First-principles data

According to r2SCAN, triclinic VCuK2Se2S2 in P-1 has a mean atomic volume of 26.3 Å³ per atom.
According to r²SCAN+rVV10, hexagonal SnRaS3 in P63/mmc has a mean atomic volume of 26.4 Å³ per atom.
Measurements on CaTiO3 (Pnma) find a volume of 11.18 Å³/atom (diffraction). At the r²SCANh level, CaTiO3 in R-3c shows a mean atomic volume of 11.1 Å³ per atom.
According to r2SCAN, tetragonal Al2ReMoSi2 in P4mm has a mean atomic volume of 13.9 Å³ per atom.
Measurements on BeSiN2 (Pna21) find a volume of 8.36 Å³/atom (diffraction). At the r2SCAN level, tetragonal BeSiN2 in P-42c shows a mean atomic volume of 8.3 Å³ per atom.
According to r²SCAN+U, CsCoMn2O6 in P-31m has a mean atomic volume of 14.9 Å³ per atom.
At the r2SCAN level, orthorhombic Tc5W2Ge2 in Cmcm shows a mean atomic volume of 14.5 Å³ per atom.
At the r²SCAN+rVV10 level, monoclinic Ga2InSe3S in Cc shows a mean atomic volume of 26.0 Å³ per atom.